According to r2SCAN meta-GGA, rhombohedral As5NdSn4 (No. 166) has a mean atomic volume of 24.8 Å³ per atom. At the r2SCAN+rVV10 level, hexagonal AuCaSb (No. 186) shows a mean atomic volume of 24.4 Å³ per atom. Experimentally, AuCaSb (P63/mmc) has a volume of 23.85 Å³/atom (diffraction). According to r2SCAN meta-GGA, orthorhombic Pt3Rb2S4 (No. 69) has a mean atomic volume of 25.4 Å³ per atom. Measurements on Pt3Rb2S4 (Fmmm) find a volume of 25.59 Å³/atom (diffraction). At the r2SCAN meta-GGA level, LaThAl2 (P21/m) shows a mean atomic volume of 28.3 Å³ per atom. According to DFT (PBE), monoclinic sodium ditungstate (No. 12) has a mean atomic volume of 16.4 Å³ per atom. In the lab, Na2W2O7 (Cmce) shows a volume of 14.36 Å³/atom (diffraction). According to r2SCAN meta-GGA, orthorhombic lithium hydrosulfide (No. 43) has a mean atomic volume of 16.2 Å³ per atom. Measurements on LiHS (Ama2) find a volume of 15.90 Å³/atom (diffraction). According to r2SCAN meta-GGA, tetragonal Co2CuZr6 (No. 140) (nonmagnetic calculation) has a mean atomic volume of 18.4 Å³ per atom. At the r2SCAN+rVV10 level, zinc-blende lithium bromide shows a mean atomic volume of 24.4 Å³ per atom. In the lab, LiBr (Fm-3m) shows a volume of 20.81 Å³/atom (diffraction). According to HSE06 hybrid DFT, monoclinic manganese(III) fluoride (No. 15) has a mean atomic volume of 13.7 Å³ per atom. Measurements on it find a volume of 12.55 Å³/atom (diffraction). According to r2SCAN+U, MnCrO2(OH)2 (Pc) has a mean atomic volume of 8.1 Å³ per atom. According to HSE06 hybrid DFT, monoclinic Cl3FeOPd (No. 11) has a mean atomic volume of 23.4 Å³ per atom. According to r2SCAN+rVV10, TiNiSi-type LaPtSn has a mean atomic volume of 23.8 Å³ per atom. Experimentally, LaPtSn (Pnma) has a volume of 23.63 Å³/atom (diffraction).